Simulation summary

| crystal | symmetry | system | lab value | functional | result |
|---|---|---|---|---|---|
| antifluorite Mg₂Ge | - | +2% uniaxial strain along [001] | unstrained Mg2Ge (Fm-3m): refractive index = 3.73 | DFT (PBEsol) | lowest photon energy hν with α ≥ 10 μm⁻¹ 1.636 eV; power reflection coefficient at 589 nm 52.70 %; refractive index at a wavelength of 589 nm 5.898; optical extinction coefficient at a wavelength of 589 nm 1.516; refractive index at a wavelength of 193 nm 0.408; optical extinction coefficient at a wavelength of 193 nm 2.087 |
| SrCu₂SiS₄ | I4̄2m | - | - | DFT (r2SCAN) | lowest photon energy hν with α ≥ 10 μm⁻¹ 2.830 eV; power reflection coefficient at 589 nm 22.96 %; refractive index at a wavelength of 589 nm 2.840; optical extinction coefficient at a wavelength of 589 nm 0.005; refractive index at a wavelength of 193 nm 2.651; optical extinction coefficient at a wavelength of 193 nm 1.542 |
| MgIn2SnO6 | P-3m1 | - | - | TASK | lowest photon energy hν with α ≥ 10 μm⁻¹ 3.758 eV; power reflection coefficient at 589 nm 10.97 %; refractive index at a wavelength of 589 nm 1.983; optical extinction coefficient at a wavelength of 589 nm 0.104; refractive index at a wavelength of 193 nm 1.845; optical extinction coefficient at a wavelength of 193 nm 0.488 |
| thallium tantalum fluoride TlTaF₈ | Amm2 | - | - | GW (G0W0 from r²SCAN) | lowest photon energy hν with α ≥ 10 μm⁻¹ 6.296 eV; power reflection coefficient at 589 nm 5.360 %; refractive index at a wavelength of 589 nm 1.603; optical extinction coefficient at a wavelength of 589 nm 0.000; refractive index at a wavelength of 193 nm 1.847; optical extinction coefficient at a wavelength of 193 nm 0.165 |
| kesterite Cu₂ZnGeS₄ | I4̄ | -1% uniaxial strain along [110] | unstrained Cu2ZnGeS4 (I-4): refractive index = 2.65 (at 886 nm, variable-angle spectroscopic ellipsometry) | DFT (r2SCAN) | lowest photon energy hν with α ≥ 10 μm⁻¹ 1.839 eV; power reflection coefficient at 589 nm 29.91 %; refractive index at a wavelength of 589 nm 3.074; optical extinction coefficient at a wavelength of 589 nm 0.973; refractive index at a wavelength of 193 nm 2.797; optical extinction coefficient at a wavelength of 193 nm 1.444 |
| CaZrN2 | P4/nmm | - | - | DFT (LDA) | lowest photon energy hν with α ≥ 10 μm⁻¹ 2.738 eV; power reflection coefficient at 589 nm 25.34 %; refractive index at a wavelength of 589 nm 3.017; optical extinction coefficient at a wavelength of 589 nm 0.163; refractive index at a wavelength of 193 nm 2.208; optical extinction coefficient at a wavelength of 193 nm 1.512 |
| hafnium tin platinum sulfide HfSn₂PtS₈ | P3m1 | +1.2% biaxial strain in the (0001) plane | - | TM | lowest photon energy hν with α ≥ 10 μm⁻¹ 1.892 eV; power reflection coefficient at 589 nm 36.21 %; refractive index at a wavelength of 589 nm 3.828; optical extinction coefficient at a wavelength of 589 nm 0.832; refractive index at a wavelength of 193 nm 2.447; optical extinction coefficient at a wavelength of 193 nm 1.877 |
| ZrSeTe | I2₁2₁2₁ | -0.5% uniaxial strain along [010] | - | M06-2X | lowest photon energy hν with α ≥ 10 μm⁻¹ 4.227 eV; power reflection coefficient at 589 nm 16.10 %; refractive index at a wavelength of 589 nm 2.340; optical extinction coefficient at a wavelength of 589 nm 0.000; refractive index at a wavelength of 193 nm 2.155; optical extinction coefficient at a wavelength of 193 nm 1.649 |
| TlAlW2O8 | P-3m1 | - | - | PBEsol0 | lowest photon energy hν with α ≥ 10 μm⁻¹ 7.059 eV; power reflection coefficient at 589 nm 8.517 %; refractive index at a wavelength of 589 nm 1.824; optical extinction coefficient at a wavelength of 589 nm 0.000; refractive index at a wavelength of 193 nm 2.300; optical extinction coefficient at a wavelength of 193 nm 0.000 |
| B8 BaO | - | -1.6% biaxial strain in the (11-20) plane | unstrained BaO (rock-salt, Fm-3m): refractive index = 1.98 (at 589 nm) | DFT (LDA) | lowest photon energy hν with α ≥ 10 μm⁻¹ 3.610 eV; power reflection coefficient at 589 nm 16.27 %; refractive index at a wavelength of 589 nm 2.352; optical extinction coefficient at a wavelength of 589 nm 0.000; refractive index at a wavelength of 193 nm 2.285; optical extinction coefficient at a wavelength of 193 nm 1.359 |
| silver copper sulfide Ag₃CuS₂ | I4₁/a | +1.6% biaxial strain in the (001) plane | - | r²SCAN+D4 | lowest photon energy hν with α ≥ 10 μm⁻¹ 2.111 eV; power reflection coefficient at 589 nm 33.90 %; refractive index at a wavelength of 589 nm 3.727; refractive index at a wavelength of 193 nm 1.687; optical extinction coefficient at a wavelength of 193 nm 1.685 |
| MgAg₂SiS₂TeSe | Cc | - | - | DFT (r2SCAN) | lowest photon energy hν with α ≥ 10 μm⁻¹ 2.170 eV; power reflection coefficient at 589 nm 24.09 %; refractive index at a wavelength of 589 nm 2.853; optical extinction coefficient at a wavelength of 589 nm 0.436; refractive index at a wavelength of 193 nm 1.998; optical extinction coefficient at a wavelength of 193 nm 1.636 |
| Al4B2N2As3P | P1 | at 10 GPa | - | hybrid DFT (HSE06) | lowest photon energy hν with α ≥ 10 μm⁻¹ 3.240 eV; power reflection coefficient at 589 nm 25.09 %; refractive index at a wavelength of 589 nm 3.006; optical extinction coefficient at a wavelength of 589 nm 0.048; refractive index at a wavelength of 193 nm 3.066; optical extinction coefficient at a wavelength of 193 nm 2.436 |
| Ba3GeO4 | P4/mmm | - | - | hybrid DFT (HSE06) | lowest photon energy hν with α ≥ 10 μm⁻¹ 3.321 eV; power reflection coefficient at 589 nm 14.07 %; refractive index at a wavelength of 589 nm 2.149; optical extinction coefficient at a wavelength of 589 nm 0.296; refractive index at a wavelength of 193 nm 2.063; optical extinction coefficient at a wavelength of 193 nm 0.915 |
| CaSiF₆ | R3̄ | +2% uniaxial strain along [0001] | - | mTASK | lowest photon energy hν with α ≥ 10 μm⁻¹ 11.90 eV; power reflection coefficient at 589 nm 1.216 %; refractive index at a wavelength of 589 nm 1.248; optical extinction coefficient at a wavelength of 589 nm 0.000; refractive index at a wavelength of 193 nm 1.271; optical extinction coefficient at a wavelength of 193 nm 0.000 |
| SbN9 | R-3 | - | - | MS1 | lowest photon energy hν with α ≥ 10 μm⁻¹ 4.001 eV; power reflection coefficient at 589 nm 14.51 %; refractive index at a wavelength of 589 nm 2.230; optical extinction coefficient at a wavelength of 589 nm 0.000; refractive index at a wavelength of 193 nm 1.648; optical extinction coefficient at a wavelength of 193 nm 2.034 |